Calculated properties

SrZrO3 (Pnma) was studied in PBEsol, where its longest distance from Zr to its first shell of neighbours equals 2.097 Å.
Within PBE, SnHfSr₂O₆ (#12) (under biaxial strain of +1% in the (001) plane) is found to have a calculated smallest direct gap of 3.793 eV.
Within r2SCAN+rVV10, PtSSe (#12) (remark: doubtful) is found to have a density of states within about 0.2 eV of the Fermi level of 0.101 states/eV per atom.
WSe3 (P-421m) (+0.8% biaxial strain in the (001) plane) was studied in PBE+D3(BJ), where its calculated smallest direct gap equals 0.414 eV.
Within MACE-MPA-0 (machine-learned potential), Mn4GaAlB4 (Cmmm) (+1% biaxial strain in the (010) plane) is found to have an energy relative to the unstrained cell of 2.077 meV/atom and a mean in-plane stress, positive in tension of 3.590 GPa.
Au2Bi (Fd-3m) was studied in PBE, where its volume equals 22.0 Å³ per atom. Experiment gives it a volume of 20.87 Å³/atom (diffraction).
wurtzite gallium(III) antimonide (#186) (under 4 GPa pressure) was studied in PBEsol, where its lattice constant a equals 4.210 Å, its lattice constant c equals 6.947 Å, its density equals 5.963 g/cm³, its mean distance to the nearest neighbour equals 2.585 Å, its shortest distance from Sb to its first shell of neighbours equals 2.585 Å and its longest distance from Sb to its first shell of neighbours equals 2.595 Å. In the lab, GaSb (sphalerite, F-43m) at ambient pressure shows a density of 5.619 g/cm³.
SrCd2As2 (P-3m1) was studied in PBEsol, where its density equals 6.143 g/cm³, its mean distance to the nearest neighbour equals 2.792 Å, its lattice constant a equals 4.432 Å, its lattice constant c equals 7.345 Å and its mean distance from the Cd site to its 4 nearest neighbours equals 2.729 Å. Experiment gives SrCd2As2 (P-3m1) a = 4.46, c = 7.42 Å.